Simulation summary

bcc indium, (001) face, 5.7 Å thick film
functional: revPBE
density of states within about 0.2 eV of the Fermi level: 0.601 states/eV per atom

nickel monosilicide (NiSi), slab model of the (001) surface, approximately 8 Å thick, with Pt on the outermost Ni sites
functional: DFT (PBEsol)
density of states within about 0.2 eV of the Fermi level: 0.372 states/eV per atom

NiCu5 in C2/m, (100) face, 8.2 Å thick film
functional: DFT (PBEsol)
density of states within about 0.2 eV of the Fermi level: 0.454 states/eV per atom

CeLaTeI2 in R3m, two-dimensional structure, 1-layer
functional: DFT-LDA
density of states within about 0.2 eV of the Fermi level: 1.969 states/eV per atom
spin polarisation near the Fermi level: 73.43 %
largest spin moment on one atom: 1.014 μB

CoFe in Cmmm, (010) surface, 4.0 Å film
functional: DFT (PBEsol)
density of states within about 0.2 eV of the Fermi level: 0.822 states/eV per atom
spin polarisation near the Fermi level: -61.68 %
largest spin moment on one atom: 2.809 μB

V2CO2 in I-4m2, two-dimensional structure, 3-layer slab
functional: PBE+D3(BJ)
density of states within about 0.2 eV of the Fermi level: 0.763 states/eV per atom
spin polarisation near the Fermi level: 46.88 %
largest spin moment on one atom: 0.435 μB

tantalum disulfide (TaS2) in R-3m, two-dimensional structure, 3-layer slab
functional: WC
remark: doubtful: the differences between the cells may be largely numerical noise or rounding
density of states within about 0.2 eV of the Fermi level: 0.486 states/eV per atom

MnGe in P213
functional: RPBE
density of states within about 0.2 eV of the Fermi level: 0.921 states/eV per atom
spin polarisation near the Fermi level: -1.40 %
largest spin moment on one atom: 1.389 μB
observed: ordered moment 1.83 μB (B20 cubic, for Mn, 10 K, neutron powder diffraction)

gallium bismuthide (GaBi), slab model of the (110) surface, approximately 9 Å thick, with P on the outermost Bi sites
functional: DFT-LDA
remark: doubtful
density of states within about 0.2 eV of the Fermi level: 0.114 states/eV per atom

ScAg2 in I4/mmm, (100) face, 8.9 Å thick film
functional: DFT (PBE)
density of states within about 0.2 eV of the Fermi level: 0.744 states/eV per atom

AlCu in P4/mmm, (110) face, 11.8 Å thick film
functional: DFT (PBE)
density of states within about 0.2 eV of the Fermi level: 0.335 states/eV per atom

orthorhombic iron tetraboride, (001) face, 9.0 Å thick film
functional: DFT-LDA
remark: doubtful
density of states within about 0.2 eV of the Fermi level: 0.405 states/eV per atom

FeCoB in Ima2, (010) surface, 5.0 Å film
functional: DFT (PBEsol)
density of states within about 0.2 eV of the Fermi level: 0.907 states/eV per atom
spin polarisation near the Fermi level: -39.62 %
largest spin moment on one atom: 2.537 μB

indium(III) telluride (In2Te3) in R-3m, two-dimensional structure, 1-layer
functional: DFT-LDA
density of states within about 0.2 eV of the Fermi level: 0.425 states/eV per atom

hcp lithium, (0001) face, 10.0 Å thick film
functional: DFT-LDA
density of states within about 0.2 eV of the Fermi level: 0.527 states/eV per atom

IrRh in Pmmm, (110) face, 4.4 Å thick film
functional: DFT (PBE)
density of states within about 0.2 eV of the Fermi level: 1.683 states/eV per atom

Hf4PdCd in C2/m, (100) face, 11.8 Å thick film
functional: DFT (PBE)
density of states within about 0.2 eV of the Fermi level: 1.394 states/eV per atom

TiGeSi in C2/c, (001) face, 10.9 Å thick film
functional: LDA (VWN)
density of states within about 0.2 eV of the Fermi level: 0.699 states/eV per atom

LaCuO3 in R-3c, (11-20) face, 8.2 Å thick film
functional: DFT-LDA
density of states within about 0.2 eV of the Fermi level: 0.441 states/eV per atom

TiRhCoAl in P4mm, (110) face, 8.5 Å thick film
functional: optB88-vdW
remark: doubtful
density of states within about 0.2 eV of the Fermi level: 0.371 states/eV per atom

rock-salt tantalum carbide, (001) face, 11.1 Å thick film
functional: DFT (PBE)
density of states within about 0.2 eV of the Fermi level: 0.329 states/eV per atom

Hf2Pd in I4/mmm, (100) face, 8.2 Å thick film
functional: r²SCAN+D3(BJ)
density of states within about 0.2 eV of the Fermi level: 0.674 states/eV per atom

TaMoN in P4/nmm, (100) face, 7.7 Å thick film
functional: r2SCAN meta-GGA
density of states within about 0.2 eV of the Fermi level: 0.648 states/eV per atom

anti-rutile dititanium nitride, (001) face, 6.0 Å thick film
functional: DFT (PBE)
density of states within about 0.2 eV of the Fermi level: 1.010 states/eV per atom

CoPtGeSi in Pmn21, (100) face, 8.7 Å thick film
functional: optB86b-vdW
density of states within about 0.2 eV of the Fermi level: 0.580 states/eV per atom

ZrPtS2Te2 in Pm, sheet, 1 layer
functional: rev-vdW-DF2
density of states within about 0.2 eV of the Fermi level: 0.331 states/eV per atom

Ta4RuNi in I422, (100) face, 6.3 Å thick film
functional: DFT (PBE)
density of states within about 0.2 eV of the Fermi level: 1.052 states/eV per atom

LiMg2 in R32, (10-10) face, 9.5 Å thick film
functional: DFT-LDA
remark: doubtful
density of states within about 0.2 eV of the Fermi level: 0.469 states/eV per atom

HfWC, slab model of the (11-20) surface, approximately 8 Å thick, with Ta on the outermost Hf sites
functional: DFT (PBE)
density of states within about 0.2 eV of the Fermi level: 0.581 states/eV per atom

cubic tin monophosphide, (001) face, 5.6 Å thick film
functional: DFT (PBE)
density of states within about 0.2 eV of the Fermi level: 0.357 states/eV per atom

ferric oxide (Fe2O3) in R-3c
functional: DFT-LDA
density of states within about 0.2 eV of the Fermi level: 0.826 states/eV per atom
spin polarisation near the Fermi level: -96.91 %
largest spin moment on one atom: 0.867 μB
observed: ordered moment 4.9 μB (α, for Fe)

Na2Au in I4/mcm, (101) face, 8.8 Å thick film
functional: PBE+D4
density of states within about 0.2 eV of the Fermi level: 0.303 states/eV per atom